DFT results

r2SCAN predicts that tetragonal MnCsTe2 (I-4m2) has a mean atomic volume of 38.0 Å3/atom.
r2SCAN predicts that trigonal In5Ni3Rb2Cs2 (P-3m1) has a mean atomic volume of 44.9 Å3/atom.
r2SCAN predicts that cubic PtNi3N (Pm-3m) has a mean atomic volume of 10.7 Å3/atom.
r2SCAN gives tetragonal potassium hexachloroniobate(IV) (P4/mnc) a mean atomic volume of 27.6 Å3/atom.
r2SCAN+rVV10 predicts that CeBr2Cl2 (P2/c) has a mean atomic volume of 33.0 Å3/atom.
r2SCAN gives Gd4PdTe4 (R3m) a mean atomic volume of 28.6 Å3/atom.
r2SCAN predicts that Sm3Lu3MoTe2 (P-62m) has a mean atomic volume of 27.8 Å3/atom.
HSE06 gives tetragonal lanthanum oxyfluoride (P4/nmm) a mean atomic volume of 16.1 Å3/atom. Measurements on LaOF (P4/nmm) find a volume of 16.32 Å³/atom (diffraction).